Computed values

| Compound | Symmetry | Method | Volume per atom [Å3/atom] | measured |
|---|---|---|---|---|
| Rb2LiVS4 | Fddd | HSE06 hybrid DFT | 28.8 | volume 27.53 Å³/atom (diffraction) |
| Ba2LaNbO6 | C2/m | r2SCAN meta-GGA | 16.2 | volume 16.10 Å³/atom (diffraction) |
| Sc4SbAs3O12 | R3m | MACE-MPA-0+D3(BJ) (machine-learned potential) | 14.8 | - |
| Zr8CN2 | C2/m | r2SCAN+D3(BJ) | 17.7 | - |
| TiVMo2Pd2 | Imma | HSE06 hybrid DFT | 14.9 | - |
| Ta3Ag2 | I4/mmm | DFT (PBEsol) | 17.2 | - |
| Ba2MgH6 | P-3m1 | HSE06 hybrid DFT | 14.0 | - |
| CaAu2SiGe | Fmm2 | DFT (PBEsol) | 19.4 | - |
| Nb2W2Mo | Fmm2 | PET-OMAD-S (machine-learned potential) | 16.3 | - |
| Cr3Rh4 | C2/m | DFT (PBEsol) | 12.6 | - |
| AgAsS | Pnma | PET-OMat-S (machine-learned potential) | 24.1 | - |
| MgPd6Ga8 | R-3 | r2SCAN meta-GGA | 16.3 | - |
| InAlS3 | Cmc21 | rVV10 | 22.9 | - |
| CoRu3Ag6Cu6 | Pm | DFT (PBEsol) | 13.7 | - |
| Sc2IrNi3 | R-3m | DFT (PBEsol) | 13.9 | - |
| BiSe2 | P-1 | rev-vdW-DF2 | 29.4 | - |
| Pt12GaPbAl2 | I4/mmm | r2SCAN meta-GGA | 15.4 | - |
| SrB2C2 | I4/mcm | r2SCAN+rVV10 | 11.8 | - |
| La2Cu4As2P | C2221 | PET-OMat-S (machine-learned potential) | 19.0 | - |
| GaAl3AsP2Bi | Cm | vdW-DF2 | 25.7 | - |
| Ti2MoCo | P4/mmm | EAM (force field) | 15.6 | - |
| ScAgGa | P63/mmc | PET-MAD-S 1.6 (machine-learned potential) | 18.4 | - |
| Cd3Hg2S2Te3 | Cm | r2SCAN meta-GGA | 31.2 | - |
| BaSr3Hf2Se8 | Pm | DFT (PBEsol) | 30.0 | - |